alpha-SnSe (space group Pnma)
functional: r2SCANh
elastic stiffness constant C33: 29.2 GPa
elastic stiffness constant C44: 29.4 GPa
elastic stiffness constant C66: 16.1 GPa

EuOs4Sb12 (space group Im-3)
functional: DFT-PBEsol
net spin moment: 0.4 μ_B/atom
experiment: saturation moment per atom = 0.353 μB (filled skutterudite, single crystal, printed per Eu)

B1 NaH
functional: HSE06+D3
lattice parameter along the a axis: 4.655 angstrom
experiment: a = 4.89 Å (rock salt)

spinel HgCr2Se4
functional: r2SCAN+D4
net spin moment: 0.9 μ_B/atom
experiment: saturation moment per atom = 0.771 μB (spinel, 4 K)

SeO2 (space group P42/mbc)
functional: BLYP
heat of formation: -0.6 eV per atom
experiment: formation enthalpy = -225.4 kJ/mol (298 K)

C-type La2O3
functional: LAK
atomic volume: 19 A^3/atom
experiment: volume = 18.62 Å³/atom (diffraction)

trigonal LiNbO3
functional: rVV10
calculated smallest direct gap: 3.46 eV
experiment: smallest direct gap = 3.8 eV (single crystal, optical absorption)

Nd10OSe14 (space group I41/acd)
functional: DFT (LDA)
atomic volume: 24 A^3/atom
experiment: volume = 25.10 Å³/atom (293 K, diffraction)

spinel MnCr2S4 (space group Fd-3m)
functional: PBE+U
heat of formation: -0.9 eV per atom

chalcopyrite CdGeAs2
functional: hybrid DFT (HSE06)
atomic volume: 25 A^3/atom

chalcopyrite ZnGeP2 (space group I-42d)
functional: DFT (r2SCAN)
ion-clamped dielectric constant: 10.6
experiment: electronic permittivity = 10.07 (chalcopyrite)

alpha-GeS
functional: PET-OMat (a learned potential that was trained on PBE), at its own relaxed structure and not DFT's
heat of formation: -0.2 eV per atom
experiment: formation enthalpy = -69 kJ/mol (orthorhombic)

tetragonal gamma-LiAlO2
functional: hybrid DFT (HSE06)
heat of formation: -2.8 eV per atom
experiment: formation enthalpy = -1188.7 kJ/mol, or -3.0799 eV/atom (γ, 298.15 K, solution calorimetry)

AgAsSe2 (space group R-3m)
functional: BEEF-vdW
heat of formation: -0.1 eV per atom
experiment: AgAsSe2 (phase not stated): formation enthalpy = -54.4 kJ/mol, or -0.141 eV/atom (298 K, EMF)

c-BN
functional: HSE06+D3
atomic volume: 6 A^3/atom
experiment: volume = 5.91 Å³/atom (diffraction)

CsCl-type TmCd
functional: r2SCAN+D3
atomic volume: 24 A^3/atom
experiment: volume = 24.21 Å³/atom (diffraction)